crystal	symmetry	case	functional	remark	result	experiment
Ba2MgB6O12	R-3	at 1.5 GPa	GGA-PBE	-	hole mass (harmonic mean over directions) 2.901 m_e	-
Mo3 N4 Nb1	P-6m2, #187	biaxially strained by +2% in the (10-10) plane, cell otherwise fixed	r²SCAN	-	mean distance to the nearest neighbour 2.187 Å; shortest distance from N to its first shell of neighbours 2.150 Å; longest distance from N to its first shell of neighbours 2.289 Å	-
Ge1 O8 Zr3	I-42m, #121	+0.8% isotropic strain within the (001) plane	PET-OMat-S (machine-learned potential)	-	energy relative to the unstrained cell 1.996 meV/atom; mean in-plane stress, positive in tension 3.544 GPa	-
ordered WGe0.8Si1.2	Cm, #8	biaxially strained by +2% in the (001) plane, cell otherwise fixed	GGA-PBEsol	-	density of states within about 0.4 eV of the Fermi level 0.196 states/eV per atom; mean in-plane stress, positive in tension 9.733 GPa	-
marcasite-type RuP2	Pnnm	+3% biaxial strain in the (100) plane	CHGNet 0.3.0 (machine-learned potential)	doubtful: it relaxed to a cell whose proportions differ from the given one's by over 8%	lowest optical phonon at the zone centre (negative if imaginary) -87.41 cm⁻¹	-
ordered W0.5Mo0.5O3	P21/m, #11	-	GGA-PBE	-	formation energy -2.06 eV per atom	-
Al1 Ga1 O3	Pmn21, #31	-1% isotropic strain within the (001) plane	MACE-MPA-0 (machine-learned potential)	-	volume 14.6 Å³ per atom	-
rock-salt ZrN	Fm-3m	-	SevenNet-0 (machine-learned potential)	-	shear modulus (Hill average) 102.2 GPa; Young's modulus (Hill average) 271.4 GPa; elastic constant C11 467.1 GPa; elastic constant C12 160.5 GPa; elastic constant C44 77.50 GPa; Poisson's ratio (Hill average) 0.328	shear modulus = 157 GPa (cubic rocksalt), Young's modulus = 510 GPa (fcc), C11 = 471 GPa (295 K, neutron scattering), C12 = 88 GPa (295 K, neutron scattering), C44 = 138 GPa (rock salt), Poisson's ratio = 0.22 (sound velocity)